DFT results

According to SevenNet-l3i5 (machine-learned potential), ZnPt₅Se (#123) has an average volume per atom of 16.3 Å³/atom.
At the PET-OMat-S (machine-learned potential) level, AlInPSb (#25) (at 6 gigapascals) shows an average volume per atom of 25.5 Å³/atom.
According to DFT-r2SCAN, Sn₃Mg₄GeN₈ (#1) has an average volume per atom of 13.4 Å³/atom.
At the rVV10 level, calcium thioaluminate (#166) shows an average volume per atom of 22.6 Å³/atom.
According to mBEEF, η-Ti₃N₂ (at 10 gigapascals) has an average volume per atom of 10.6 Å³/atom.
According to DFT-HSE06, W₂InScN₆ (#6) has an average volume per atom of 14.1 Å³/atom.
At the DFT-PBEsol level, Al₃P₂As (#156) (+1.5% (0001) biaxial strain) shows an average volume per atom of 21.7 Å³/atom.
According to r2SCAN+rVV10, Hg4Si3GeTe4 (P3m1) has an average volume per atom of 25.5 Å³/atom.
According to r2SCAN+rVV10, stannite Cu2CdGeSe4 (I-42m) (-1.2% biaxial strain in the (001) plane) has an average volume per atom of 22.6 Å³/atom.
At the DFT-r2SCAN level, Ag₂RbKO₄ (#38) (at 5 gigapascals) shows an average volume per atom of 16.4 Å³/atom.
According to MACE-MPA-0+D3(BJ) (machine-learned potential), TiAgNaRb₂S₄ (#21) has an average volume per atom of 27.6 Å³/atom.
According to DFT-PBEsol, SrCaO2 (I41/amd) (-3% uniaxial strain along [110]) has an average volume per atom of 15.0 Å³/atom.
According to DFT-r2SCAN, AlCuRu (#129) has an average volume per atom of 12.8 Å³/atom.
At the DFT-PBEsol level, CdBeSeTe (#9) shows an average volume per atom of 24.4 Å³/atom.
According to revTPSS, RbFr₂H₃ (#139) (-1% (100) biaxial strain) has an average volume per atom of 31.4 Å³/atom.
At the AM05 level, delafossite cuprous aluminate (#166) shows an average volume per atom of 9.9 Å³/atom. In experiments on CuAlO2 (R-3m), the volume is 10.04 Å³/atom (diffraction).
According to DFT-r2SCAN, CdHg₃Te₄ (#215) has an average volume per atom of 35.5 Å³/atom.
At the DFT-r2SCAN level, Sc2AlN3 (P-3m1) (+0.8% biaxial strain in the (0001) plane) shows an average volume per atom of 10.5 Å³/atom.
At the DFT-r2SCAN level, Ga₂PSb (#115) shows an average volume per atom of 24.3 Å³/atom.
At the DFT-r2SCAN level, Nb₄Ta₃ (#139) (-2.4% (001) biaxial strain) shows an average volume per atom of 17.7 Å³/atom.
At the LAK level, orthorhombic nickel monosilicide (#62) (+1.5% (001) biaxial strain) shows an average volume per atom of 12.4 Å³/atom. Experimentally, unstrained NiSi (Pnma) has a volume of 12.15 Å³/atom (diffraction).
According to DFT-PBEsol, MgPt2In (I4/mmm) (-1.5% biaxial strain in the (001) plane) has an average volume per atom of 16.0 Å³/atom.
At the optB88-vdW level, GaTiB (#187) (+1% (0001) biaxial strain) shows an average volume per atom of 12.5 Å³/atom.
At the HISS level, TiCu₄Te₄ (#121) shows an average volume per atom of 24.2 Å³/atom.